Calculated properties

Rb12IClBr10 in C2/m, No. 12 by r2SCAN → lattice constant a 18.55 Å, lattice constant b 8.285 Å, lattice constant c 11.69 Å, density 3.871 g/cm³, mean distance to the nearest neighbour 3.533 Å, β of the conventional cell 108.4 °
VW in Cmmm, No. 65, +2% biaxial (001) strain at constant perpendicular cell length by PBEsol → calculated band gap 0.00 eV
NaSbSeTe, sheet, uniaxially strained by -2.4% along a shortest lattice vector by r²SCAN+D3(BJ) → electron affinity 4.31 eV
In5GaSe6, sheet by PBE0@PBE (remark: doubtful) → ionization energy 6.68 eV
BaSrRu2O6 in Pmma, No. 51, Pmma-type order, 67% pairs of dissimilar atoms by MACE-MPA-0 (machine-learned potential) → highest zone-centre vibration of the computed cell 580.0 cm⁻¹, energy relative to the Imm2 order -3.198 meV/atom
In4P3As in Cm by SevenNet-0 (machine-learned potential) → volume 27.0 Å³/atom
MoVS4 in P-6m2, No. 187 by rev-vdW-DF2 → volume 17.5 Å³/atom
Ga8P3NAs4 in R3m, No. 160, +1.5% biaxial (0001) strain at constant perpendicular cell length by r²SCAN+D4 → energy relative to the unstrained cell 5.821 meV/atom, mean in-plane stress, positive in tension 3.010 GPa
δ-WN in P-6m2, -1.5% biaxial strain in the (11-20) plane by SCAN → calculated band gap 0.00 eV
Hf3S4Se2 in P-3m1, No. 164 by PBE+D3(BJ) → shear modulus (Hill average) 27.64 GPa, Young's modulus (Hill average) 66.76 GPa, elastic constant C11 132.7 GPa, elastic constant C12 23.34 GPa, elastic constant C13 8.78 GPa, elastic constant C33 45.08 GPa
Pb2TiZrO6 in Fm-3m, No. 225 by r2SCAN → formation energy -2.59 eV/atom
Sc2InGaSe6 in P-3m1, No. 164 by r2SCAN → lattice constant a 4.302 Å, lattice constant c 16.28 Å, density 4.762 g/cm³, mean distance to the nearest neighbour 2.655 Å
zinc-blende cadmium sulfide in F-43m, No. 216 by revPBE+D3(BJ) (remark: doubtful: it includes the strain energy of another functional's geometry) → energy relative to the P63mc structure 0.87 meV/atom
Na3Mn4Ge4 in I-43m, No. 217 by PBE → formation energy 0.00 eV/atom
GaI3O9 in P6_3, No. 173 by PBE → calculated band gap 3.30 eV; vs lab value: optical gap 3.94 eV (at an unstated temperature, by optical measurement)
GeSi7 in P-43m, -3.6% biaxial strain in the (001) plane, other dimensions held by LDA → energy relative to the unstrained cell 38.60 meV/atom, mean in-plane stress, positive in tension -9.034 GPa
TiSe in P63/mmc, +2.4% biaxial strain in the (0001) plane by r²SCAN+rVV10 → density of states within about 0.2 eV of the Fermi level 0.778 states/eV per atom, mean Fermi velocity 2.544 10⁵ m/s, energy relative to the unstrained cell 10.25 meV/atom, mean in-plane stress, positive in tension 3.757 GPa
SnO2 in P42/nmc by PBE0@PBE → calculated smallest direct gap 3.268 eV; vs lab value: SnO2 (rutile, P42/mnm): band gap 3.8 eV (powder, UV-vis-NIR diffuse reflectance)
TbN in Fm-3m by revTPSS (remark: doubtful) → density of states within about 0.2 eV of the Fermi level 0.645 states/eV per atom, spin polarisation near the Fermi level -86.18 %
CrTiCN in R3m, No. 160 by PET-OMat-S (machine-learned potential) (remark: not the ground state) → formation energy -0.75 eV/atom
Cs2IBr in P4/mmm, No. 123 by r²SCAN+D4 → calculated band gap 4.49 eV
alpha-lithium metaborate, 2 GPa by PBEsol → volume 8.7 Å³/atom; vs lab value: LiBO2 (P21/c) at ambient pressure: volume 9.26 Å³/atom (diffraction)
Cu3As in P63/mmc by PBEsol (remark: doubtful) → density of states within about 0.2 eV of the Fermi level 0.123 states/eV per atom
PbSnTe2 in R-3m, No. 166 by HSE06 → calculated band gap 0.51 eV